Calculated properties

| Crystal | Symmetry | Case | experiment | Theory | Remark | Result |
|---|---|---|---|---|---|---|
| SrCaGaSi | Amm2 | tantalum substitutional on calcium, sublattice concentration 1/7 | - | DFT-r2SCAN | - | density of states within about 0.4 eV of the Fermi level 0.430 states/eV per atom |
| ordered In0.4Ga0.6P0.4As0.6 | Cm | germanium substitutional on indium (next to 3 As and 1 P), sublattice concentration 1/6 | - | MACE-MPA-0 (machine-learned potential) | - | substitution energy 0.55 eV |
| Ba2AgAuAs2 | P-6m2 | (11-20) slab, thickness t = 9.1 Å | - | DFT-HSE06 | doubtful: it includes the strain energy of another functional's geometry | surface energy 0.68 J/m2 |
| TiTa2Ge6 | C222 | (001) slab, thickness t = 6.7 Å | - | DFT-HSE06 | doubtful: it includes the strain energy of another functional's geometry | surface energy 2.14 J/m2 |
| SrNbNO2 | Ima2 | sulfur substitutional on nitrogen, sublattice concentration 1/6 | undoped SrNbNO2 (alloy, I4/mcm): band gap = 1.9 eV (optical absorption edge) | DFT-HSE06 | - | calculated widest gap near the Fermi level 1.998 eV; calculated gap between filled and empty levels 0.000 eV |
| CaLa2SnN | P2/m | arsenic substitutional on tin, sublattice concentration 1/6 | - | r2SCAN+rVV10 | - | density of states within about 0.4 eV of the Fermi level 0.493 states/eV per atom |
| rock-salt indium(II) telluride | - | iodine substitutional on tellurium, sublattice concentration 1/16 | - | r2SCAN+D4 | doubtful: it includes the strain energy of another functional's geometry | substitution energy 0.05 eV |
| BaYB12 | Fm-3m | neutral yttrium self-interstitial, 56 atoms per supercell | - | MS0 | - | density of states within about 0.4 eV of the Fermi level 0.122 states/eV per atom |
| YRh2Zn2 | P4/mbm | (100) slab, thickness t = 18.0 Å | - | DFT-r2SCAN | - | density of states within about 0.2 eV of the Fermi level 0.365 states/eV per atom |
| ScZnGaO4 | R3m | phosphorus substitutional on oxygen (next to 3 Sc and 1 Zn), sublattice concentration 1/16 | - | optB86b-vdW+U | - | calculated gap between filled and empty levels 0.000 eV |
| CdScBi | P4/nmm | - | - | vdW-DF-cx | - | density of states within about 0.4 eV of the Fermi level 0.521 states/eV per atom |
| Ti2TaNb3 | P-1 | (010) surface, 10.7 Å film | - | DFT-r2SCAN | - | surface energy 2.36 J/m2 |
| Mg3Ir2CuIn3 | P-62m | (10-10) slab, thickness t = 13.2 Å | - | vdW-DF-cx | - | calculated band gap 0.00 eV |
| SnGe7Te4 | Cm | - | - | r2SCAN+rVV10 | - | formation energy 0.02 eV/atom |
| Pt4Cu2Al9 | P3m1 | - | - | DFT-HSE06 | - | density of states within about 0.4 eV of the Fermi level 0.166 states/eV per atom |
| Mg2LaPd | Cmcm | aluminum substitutional on magnesium, sublattice concentration 1/12 | - | DFT-HSE06 | - | substitution energy -0.49 eV |
| ZnC | P-3m1 | silicon substitutional on carbon, sublattice concentration 1/18 | - | HSE06+D3(BJ) | - | density of states within about 0.4 eV of the Fermi level 0.146 states/eV per atom |
| TiIrCoAl | F-43m | - | - | DFT-r2SCAN | - | density of states within about 0.4 eV of the Fermi level 0.295 states/eV per atom; spin polarisation near the Fermi level 96.39 %; largest spin moment on one atom 1.286 μB |
| Sc2IrCrO8 | Cmmm | Cl substituting for O (next to 1 Cr and 2 Sc), 6.25% Cl | - | DFT (LDA) | - | density of states within about 0.4 eV of the Fermi level 0.526 states/eV per atom; spin polarisation near the Fermi level 15.80 %; net spin moment of the cell 4.668 μB; largest spin moment on one atom 1.627 μB |
| Pt4AgTe8 | I-4m2 | Se substituting for Te (4-fold site), 1 in 16 | - | DFT-HSE06 | doubtful: it includes the strain energy of another functional's geometry | substitution energy 0.02 eV |
| ordered Al2Sn0.5Si0.5Se | I-4 | - | - | DFT-HSE06 | - | formation energy -0.33 eV/atom |
| Sn3Ge7Si6 | Cm | neutral Sn vacancy (site 2 of 3), 32-atom cell | - | DFT-HSE06 | - | density of states within about 0.4 eV of the Fermi level 0.130 states/eV per atom |
| ordered Hf0.25Zr0.75S2 | R-3m | sheet, 1L nanosheet | - | TASK | - | calculated smallest direct gap 1.997 eV |
| BaNi2Sn2O7 | I4/mmm | neutral O vacancy (6-fold site), 24-atom cell, from the pure elements | - | DFT-HSE06 | not the ground state; doubtful: it includes the strain energy of another functional's geometry | formation energy 4.30 eV |
| RbNaTeBr6 | P312 | - | - | PET-OMat-S (machine-learned potential) | - | shear modulus (Hill average) 2.86 GPa; Young's modulus (Hill average) 7.68 GPa; elastic constant C11 14.35 GPa; elastic constant C12 8.72 GPa; elastic constant C13 5.73 GPa; elastic constant C33 8.59 GPa |
| ordered Hf0.25Ti0.75WAs2 | Cm | - | - | PET-OMAD-S (machine-learned potential) | - | shear modulus (Hill average) 83.52 GPa; Young's modulus (Hill average) 210.7 GPa; highest zone-centre vibration of the computed cell 318.9 cm⁻¹; energy of mixing from TiWAs2 and HfWAs2 in the Pmc21 structure 6.702 meV/atom; Poisson's ratio (Hill average) 0.261; longitudinal speed of sound in a polycrystal 5.004 km/s |
| Ti2Si3C5 | Imm2 | germanium substitutional on carbon (next to 4 Si), sublattice concentration 1/25 | - | HISS | - | calculated widest gap near the Fermi level 1.055 eV; calculated gap between filled and empty levels 1.055 eV |
| WTiSiC3 | P3m1 | (11-20) surface, 6.3 Å film | - | DFT-r2SCAN | - | work function 4.05 eV |
| BaVAs2O8 | C2/m | (100) slab, thickness t = 12.3 Å | - | HSE12s | - | calculated band gap 0.00 eV |
| KNaHg2Br6 | R-3 | (11-20) surface, 7.1 Å film | - | DFT (LDA) | - | electron affinity 3.95 eV |
| V2W3C2N3 | P3m1 | - | - | PBEsol+DMFT | - | largest lasting moment of a d shell in the paramagnet 0.084 μB; largest instantaneous moment of a d shell 1.711 μB |
| Nb10AgAu | C2/m | - | - | optB88-vdW | - | density of states within about 0.4 eV of the Fermi level 0.956 states/eV per atom |